hexagonal GeO2 (P63/mmc) by r²SCAN+D3(BJ) -> volume 20.6 Å3/atom [measured: GeO2 (P42/mnm): volume 9.26 Å³/atom (diffraction)]
FePtNi6 (Fm-3m), neutral Pt vacancy, 32-atom cell, from the pure elements by DFT (r2SCAN) -> E_f 2.54 eV
orthorhombic ZrTa4C5 (Immm) by DFT (PBE) -> density of states within about 0.2 eV of the Fermi energy 0.277 states/eV per atom
orthorhombic HfSnO4(010) (Cmmm), 13.8-Å-thick slab by DFT (PBEsol) -> IP 7.35 eV
orthorhombic NbPS(001) (Immm), 6.0-Å-thick slab by DFT (LDA) -> work function 5.42 eV
TaMoS2Se2 (P3m1), Cl substituting for S (next to 3 Mo), under -1.5% of biaxial strain in the (0001) plane, 12.5% Cl by optB86b-vdW (remark: doubtful: the average over energy may be far from the value at the Fermi level itself, and can even change the other way) -> density of states within about 0.4 eV of the Fermi energy 0.441 states/eV per atom
FeSi-type PtAl(001), 4.9-Å-thick slab by r²SCAN+rVV10 (remark: doubtful: it includes the strain energy of another functional's geometry) -> surface energy γ 1.77 J/m²
monoclinic PtPdS4 (P2/m) by MACE-MPA-0 (machine-learned potential) (remark: doubtful: it includes the strain energy of another functional's geometry) -> enthalpy of formation -0.22 eV/atom
rhombohedral Al4Zr2C5 (R-3m) by DFT (PBEsol) -> density of states within about 0.4 eV of the Fermi energy 0.164 states/eV per atom
trigonal MoSiC2 (P3m1), neutral Si vacancy (site 2 of 2), 32-site supercell, all Δμ = 0 relative to the elemental phases by PET-OMAD-S (machine-learned potential) -> E_f 6.38 eV
trigonal Si2CGe(11-20) (P3m1), 5.2-Å-thick slab by DFT (PBE) -> mean NN distance 2.003 Å, film thickness t from the outermost nuclear positions 4.649 Å, closest atom–atom distance 1.799 Å
cubic Ag(001) (Fm-3m), 8.2-Å-thick slab by revPBE -> surface energy γ 0.66 J/m² [measured: Ag (Fm-3m): mean surface energy 1.14 J/m² (crystal-vapour)]